Crystal  Symmetry  Case  Functional  Cell volume per atom [Å^3/atom]  experiment
Cs2K2V3F10  C2/m  -  r2SCAN+U  17.3  -
β-FeSe  P4/nmm  no spin  r2SCAN  19.1  FeSe (P4/nmm): volume = 19.68 Å³/atom (293 K, diffraction)